Calculated properties

With PBEsol, we obtain for a neutral O-site vacancy (v(O)) in Mg3O8V2 (Cmce) (O-rich conditions) a formation energy of 5.4 eV.
With r2SCAN+rVV10, we obtain for BaCu2TiS4 (P2221) a magnetization M of 0.0 μB per atom.
Calculations on Ta3Ir4Ga (P2/m) with r2SCAN yield a rigidity modulus of 105 GPa and an E-modulus of 280 GPa.
With r2SCAN+U, we obtain for Ni2O4Si (Imma) a mean atomic volume of 10 Å3/atom. Measurements on Ni2O4Si (Pnma) find a volume of 10.11 Å³/atom (diffraction).